Within r²SCAN, TlYNbO₂ (space group P1, no. 1) is found to have a formation enthalpy of -2.26 eV atom⁻¹.
La₂YB₃N₆ (space group P-1, no. 2) was studied in r2SCAN+rVV10, where its density equals 5.59 g/cc, its energy relative to competing phases equals 15 meV per atom and its atomization energy per atom equals 6.68 eV atom⁻¹.
Within r²SCAN, NiPd (space group R-3m, no. 166) is found to have a modulus of rigidity (G) of 80 GPa and a Young's modulus E of 210 GPa.
AgCrVO₄ (space group Pnma, no. 62) was studied in r2SCAN+U, where its magnetic moment per atom equals 0.57 μB/atom.
Au₂Al₃Si₅ (space group P3, no. 143) was studied in r²SCAN, where its atomic volume equals 19.3 A^3/atom.
RbHgO (space group I4/mmm, no. 139) was studied in r²SCAN, where its computed Eg equals 1.79 eV.
Cs₃SmSb₂ (space group Pccm, no. 49) was studied in r2SCAN+rVV10 (remark: 4f moments left out), where its magnetic moment per atom equals 0.00 μB/atom.
Within r2SCAN+U, Cu3FeGa2Rh2O9 (space group P-6m2) is found to have a largest local moment of 3.60 μB, a saturation magnetic polarisation Js of 0.00 T and an energy of the lowest non-ferromagnetic order relative to the ferromagnetic state of -365 meV per magnetic atom.
Within r²SCAN, a LiVTe₂(11-2) slab (space group C2/m, no. 12) is found to have a work function φ of 4.84 eV.
FeRhIn₆ (space group Pmn2₁, no. 31) was studied in GGA-PBEsol, where its density equals 8.33 g/cc, its energy relative to competing phases equals 10 meV per atom and its electronic density of states at the Fermi level N(EF) equals 0.16 per eV per atom.
BiRhRuO₆ (space group P2/c, no. 13) was studied in r2SCAN+rVV10, where its density equals 8.15 g/cc, its energy relative to competing phases equals 39 meV per atom, its atomization energy per atom equals 4.71 eV atom⁻¹ and its electronic density of states at the Fermi level N(EF) equals 0.26 per eV per atom.
Within HSE, Be₂₃Si₅N₂₂ (space group Pm, no. 6) is found to have a computed Eg of 4.01 eV.
Within GGA-PBEsol, Cr2O3 (space group R-3c) is found to have a formation enthalpy of -2.01 eV atom⁻¹. Measurements on it find a formation enthalpy of -1139.7 kJ/mol, or -2.3624 eV/atom (298 K).
layered hexagonal aluminium nitride (space group P6₃/mmc, no. 194) was studied in r²SCAN, where its atomic volume equals 9.7 A^3/atom. As measured, AlN (P63mc) has a volume of 10.43 Å³/atom (diffraction).
Within r2SCAN+U, TiIrF₅ (space group Cm, no. 8) (remark: the magnetic order is undecided) is found to have a magnetic moment per atom of 0.14 μB/atom.
Within r²SCAN, a Rb₃LaF₆(011) slab (space group P2₁/c, no. 14) is found to have a specific surface energy of 0.29 J/m².
Within r2SCAN+U, MgFe₄O₅ (space group C2/m, no. 12) is found to have an atomic volume of 10.1 A^3/atom.
ScTiOsO6 (space group P321) was studied in r2SCAN+U, where its atomic volume equals 11.1 A^3/atom.
ZnMo₂O₇ (space group P1, no. 1) was studied in AFQMC on cohesion (against r2SCAN), where its AFQMC correction to the cohesive energy equals -0.02 eV atom⁻¹.
Ni2ScNbO6 (space group P-1) was studied in r2SCAN+U, where its atomic volume equals 10.8 A^3/atom.
Within r2SCAN+U, NiIn₂O₅ (space group P2₁/c, no. 14) is found to have a density of 6.77 g/cc and an energy relative to competing phases of 249 meV per atom.
Within r2SCAN+rVV10, orthorhombic dibismuth triselenide (no spin) is found to have an atomic volume of 28.4 A^3/atom. In experiments on Bi2Se3 (Pnma), the volume is 28.11 Å³/atom (diffraction).
Within HSE06+D3, NiTe₇O₁₅ (space group P1, no. 1) is found to have a largest local moment of 1.68 μB and a saturation magnetic polarisation Js of 0.07 T.
Y₄ZrSi (space group P4mm, no. 99) was studied in r²SCAN, where its formation enthalpy equals -0.18 eV atom⁻¹.